First-principles data

According to GGA-PBEsol, Pd3Pt2Ni3 [R3m] (spin-unpolarized) has a volume of 13.3 A^3/atom. According to HSE06, HgZnSe2 [R3m] has a volume of 26.2 A^3/atom. According to MACE-MPA-0 (machine-learned potential), Ca4Ni4Pb [C2/m] has a volume of 22.3 A^3/atom. At the EAM (force field) level, Ta3W2Mo [Cmmm] shows a volume of 16.8 A^3/atom. According to GGA-PBEsol, PtCoNi [P3m1] has a volume of 12.3 A^3/atom. According to r²SCAN, InAlBAs3 [Pm] (Pm ordering, 56% unlike pairs) has a volume of 21.3 A^3/atom. At the PET-OMAD-S (machine-learned potential) level, Zr5NbC5 [C2/m] (+1.5% uniaxial strain along [001]) shows a volume of 13.6 A^3/atom. At the r²SCAN level, Zn2B2SiO7 [P-421m] shows a volume of 9.0 A^3/atom. According to MS0, ScRhGaAl4 [P4/mmm] has a volume of 16.9 A^3/atom. At the MACE-MPA-0 (machine-learned potential) level, Cu4AuIn [C2/m] shows a volume of 14.6 A^3/atom. According to OFR2, YMgAl4 [F-43m] has a volume of 19.1 A^3/atom. According to PET-OMat-S (machine-learned potential), ordered Sn0.5Ge0.4375Si0.0625 [P3m1] (biaxial ε_∥ = +1%, (11-20) plane) has a volume of 30.3 A^3/atom. At the GGA-PBEsol level, Tm3PbC [Pm-3m] shows a volume of 22.4 A^3/atom. At the r²SCAN level, RbAuH2S2 [Pm] shows a volume of 22.0 A^3/atom. At the r²SCAN level, SnPb2Si13 [P-42m] shows a volume of 22.9 A^3/atom. At the rVV10 level, C10H8N2S2 [P21/c] (external pressure of 1.5 GPa) shows a volume of 9.7 A^3/atom. When C10H8N2S2 (P21/c) at ambient pressure is measured, the volume is 10.94 Å³/atom (153 K, diffraction). According to HSE06, LiZr4In [Cmmm] has a volume of 22.3 A^3/atom. At the GGA-PBEsol level, ZrTa2SiC4 [R3m] shows a volume of 10.8 A^3/atom. At the HSE06 level, NbTa2Ge2Si4 [Fmm2] shows a volume of 15.0 A^3/atom. According to HSE06, Cu3Mg [Pm-3m] has a volume of 13.5 A^3/atom. At the GGA-PBEsol level, bismuth orthotantalate (BiTaO4) [Cmc21] shows a volume of 13.8 A^3/atom. Experimentally, BiTaO4 (Pnna) has a volume of 13.72 Å³/atom (diffraction). At the PET-OMat-S (machine-learned potential) level, La2Pt2SiGe3 [Amm2] (uniaxially strained by -3% along [001]) shows a volume of 21.0 A^3/atom. At the r²SCAN level, HgMg3STe3 [R3m] shows a volume of 31.2 A^3/atom. According to GGA-PBEsol, HfPd [P4/nmm] (biaxial ε_∥ = -1.5%, (110) plane) has a volume of 17.4 A^3/atom. According to GGA-PBEsol, Mn2FeCoO4 [I-4] (remark: not the ground state) has a volume of 11.6 A^3/atom. At the MACE-MPA-0 (machine-learned potential) level, CoPdNi [Imm2] (biaxial ε_∥ = -0.8%, (001) plane) shows a volume of 12.5 A^3/atom. According to GGA-PBEsol, Ga2AlN2As [Imm2] has a volume of 14.4 A^3/atom. At the r²SCAN level, Ni4In3Sn2Sb [P3m1] (-2.4% biaxial strain in the (0001) plane) shows a volume of 18.2 A^3/atom. At the r2SCAN+D3(BJ) level, C13H6F3I2N [P212121] shows a volume of 13.7 A^3/atom. Measurements on it find a volume of 13.91 Å³/atom (120 K, diffraction). At the MACE-MPA-0 (machine-learned potential) level, ZnAl4As4Se [R3m] shows a volume of 23.4 A^3/atom. According to GGA-PBEsol, tungsten diarsenide (WAs2) [C2/m] has a volume of 16.7 A^3/atom. At the r2SCAN+rVV10 level, Hf2ZrMoSe8 [C2/m] (remark: doubtful: the cell isn't fully relaxed) shows a volume of 24.6 A^3/atom.